Calculated properties

PBEsol predicts that KLaRu2O6 [Amm2] (+2.4% biaxial strain in the (001) plane) has a lattice constant a of 7.531 Å, a lattice constant b of 3.294 Å, a lattice constant c of 9.900 Å, a density of 6.439 g/cm³, a mean distance to the nearest neighbour of 2.095 Å and a shortest distance from Ru to its first shell of neighbours of 1.876 Å.
HSE06@PBE gives alpha-cristobalite GeO₂ ((001) plane strained biaxially by +1.2%) a calculated smallest direct gap of 5.284 eV. Experimentally, unstrained GeO2 (rutile, P42/mnm) has a band gap of 4.68 eV (10 K, optical absorption).